DFT results

Compound  Space group  Theory  Remark  Cell volume per atom [A^3/atom]  observed
Zr₄Ti₄Cu₃Ag  Cm, #8  r2SCAN meta-GGA  -  17.8  -
Zr₆GaSb₂  P6̄2m, #189  r2SCAN meta-GGA  -  22.0  -
TiAuAl  F4̄3m, #216  r²SCAN+D3(BJ)-ATM  -  18.5  -
HfAuAg  P4/mmm  DFT (PBEsol)  -  17.9  -
Rh₅Ge₃  Pbam, #55  r2SCAN meta-GGA  -  14.2  -
Hf₂Zr₂N₃  C2/m, #12  r²SCAN+D3(BJ)-ATM  -  13.5  -
Ti₂Au₂Al₃Ga  Fmmm, #69  DFT (PBEsol)  -  15.6  -
Nb₃Mo₃PbSi  R3, #146  HSE12  -  16.5  -
marcasite iron(II) disulfide  -  DFT (PBEsol)  -  13.1  volume = 13.61 Å³/atom (diffraction)
CaPbMoO5  Imm2  vdW-DF-C09  -  16.5  -
SrIn₂I₄  C2/m, #12  HSE06 hybrid DFT  -  46.3  -
wolframite indium niobate  -  r2SCAN meta-GGA  -  12.1  volume = 11.96 Å³/atom (diffraction)
Heusler MnPd₂Sn  -  PET-OMat-S (machine-learned potential)  -  16.6  volume = 16.25 Å³/atom (diffraction)
Ni₃Pt₃Al₂  Fmmm, #69  EAM (force field)  doubtful: it relaxed to a cell whose proportions differ from the given one's by over 8%  13.4  -
BaAl₂Ga₂O₇  P6₃/m, #176  r²SCAN-L  -  12.3  -
Ba4SeTe3  Cmmm  HSE06 hybrid DFT  -  41.8  -
CaRh2Si2  I4/mmm  r2SCAN meta-GGA  -  16.6  -
Cd3HgSe4  Amm2  MS2  -  28.9  -
HfTi2Si2  P4/mbm  MACE-MPA-0 (machine-learned potential)  -  16.1  -
rock salt uranium antimonide  -  r2SCAN meta-GGA  -  32.1  volume = 29.66 Å³/atom (diffraction)
InGaS₂  C2/c, #15  r²SCAN+SOC  -  24.9  -
CdZn₄S₂Te₃  Cm, #8  HSE06 hybrid DFT  -  26.2  -
beta-osmium tetraphosphide  -  DFT (PBEsol)  -  15.4  -
MgHgZnTe3  Cm  r²SCAN+D4  -  32.1  -
Ca₃AuSn₃Ge₂  P6̄2m, #189  DFT (PBEsol)  -  24.0  -
yttrium tantalate  Pmn2₁, #31  HSE06 hybrid DFT  -  12.7  YTaO4 (P2/c): volume = 12.22 Å³/atom (diffraction)
Ca₂Zn₂SiGe  P6̄m2, #187  DFT (PBEsol)  -  20.7  -
Mg4Cu5Zn  P4/mmm  r2SCAN meta-GGA  -  14.6  -
Co₂Ag  P3̄m1, #164  EAM (force field)  -  13.3  -
Na4Se3S  P3m1  DFT (PBEsol)  -  23.9  -
ScSbSe₃  P2₁/m, #11  r²SCAN+D3(BJ)  -  26.2  -
Na₃Li₃ZnNi₂O₆  P31m, #157  DFT (PBEsol)  -  10.6  -